With HSE06 hybrid DFT, we obtain for Sr2AgSn in P21/m an average volume per atom of 34.2 Å^3/atom. Calculations on MgTaAu6 in No. 123 with HSE06 hybrid DFT yield an average volume per atom of 17.6 Å^3/atom. With r2SCAN meta-GGA, we obtain for HfZr5C3N3 in Cm (-3.6% biaxial strain in the (001) plane) an average volume per atom of 11.9 Å^3/atom. With DFT (PBEsol), we obtain for NiAl4 in No. 87 an average volume per atom of 14.3 Å^3/atom. With MACE-MPA-0 (machine-learned potential), we obtain for BaBi2Ga2O7 in No. 155 an average volume per atom of 19.5 Å^3/atom. Calculations on Ba5V5O14 in No. 164 with PET-OMat-S (machine-learned potential) yield an average volume per atom of 15.2 Å^3/atom. Calculations on InGa5BAs7 in No. 160 with r2SCAN meta-GGA yield an average volume per atom of 22.3 Å^3/atom. With PET-OMat-S (machine-learned potential), we obtain for PtCo3 in Pm-3m an average volume per atom of 11.5 Å^3/atom. With TPSS, we obtain for Al6Si5 in No. 167 (uniaxially strained by +1% along [0001]) an average volume per atom of 19.3 Å^3/atom. With rVV10, we obtain for CTe2 in No. 60 (under 0.5 GPa pressure) an average volume per atom of 32.2 Å^3/atom. With DFT (PBEsol), we obtain for Hf2InTe4 in No. 10 an average volume per atom of 31.8 Å^3/atom. In the lab, C18H10Cl2O2S2 (P-1) shows a volume of 11.20 Å³/atom (130 K, diffraction). Calculations on C18H10Cl2O2S2 in P-1 with rVV10 yield an average volume per atom of 10.9 Å^3/atom. With BEEF-vdW, we obtain for HfPd9Si2 in No. 123 an average volume per atom of 15.4 Å^3/atom. With DFT (PBEsol), we obtain for CoNi4Ru2Al4 in No. 156 an average volume per atom of 12.6 Å^3/atom. Calculations on PbHfSiO5 in No. 15 (ε_biax = +0.75% in the (100) plane) with MACE-MPA-0 (machine-learned potential) yield an average volume per atom of 14.2 Å^3/atom. Calculations on InGa3Al2As2Sb4 in No. 1 (ordered P1 structure with 36% unlike-atom pairs) with PET-MAD-S 1.6 (machine-learned potential) yield an average volume per atom of 27.8 Å^3/atom. Calculations on Nb3WPt4Si4 in No. 6 with r2SCAN meta-GGA yield an average volume per atom of 15.1 Å^3/atom. Calculations on Au2CuIn in No. 123 with PET-OMAD-S (machine-learned potential) yield an average volume per atom of 16.7 Å^3/atom. With r2SCAN meta-GGA, we obtain for SrBF5 in Pmn21 an average volume per atom of 11.8 Å^3/atom. With TM, we obtain for RbBaHgBi in F-43m an average volume per atom of 37.5 Å^3/atom. Calculations on YGe2 in I41/amd (-1% biaxial strain in the (001) plane) with r2SCAN meta-GGA yield an average volume per atom of 21.4 Å^3/atom. With PET-OMat-S (machine-learned potential), we obtain for Ba2HfGeO6 in No. 123 (uniaxially strained by -1% along [100]) an average volume per atom of 13.7 Å^3/atom. Calculations on Ru2As3P in No. 6 (ε_biax = +1.2% in the (001) plane) with r2SCAN meta-GGA yield an average volume per atom of 16.6 Å^3/atom. Calculations on antifluorite Mg2Ge in No. 225 (ε_biax = +2% in the (111) plane) with vdW-DF2 yield an average volume per atom of 23.5 Å^3/atom. Calculations on TeP2O6F2 in No. 147 with HSE06+D3 yield an average volume per atom of 14.6 Å^3/atom. Measurements on La3Se4 (I-43d) find a volume of 26.45 Å³/atom (diffraction). With optPBE-vdW, we obtain for La3Se4 in No. 166 an average volume per atom of 32.4 Å^3/atom. Calculations on Na2PtS2 in Immm (-1.6% uniaxial strain along [010]) with optPBE-vdW yield an average volume per atom of 20.1 Å^3/atom. With r2SCAN meta-GGA, we obtain for Ni2AuSn4 in No. 166 (ε_biax = +1.2% in the (11-20) plane) an average volume per atom of 20.0 Å^3/atom. Calculations on KSc2NbO6 in No. 146 with DFT-LDA yield an average volume per atom of 12.2 Å^3/atom. Calculations on C8H24Ga2N2 in No. 14 with r2SCAN+D4 yield an average volume per atom of 8.9 Å^3/atom. With LAK, we obtain for InSiO3 in No. 162 an average volume per atom of 13.7 Å^3/atom. With r2SCAN meta-GGA, we obtain for MnGa2S2Se2 in P1 an average volume per atom of 23.5 Å^3/atom.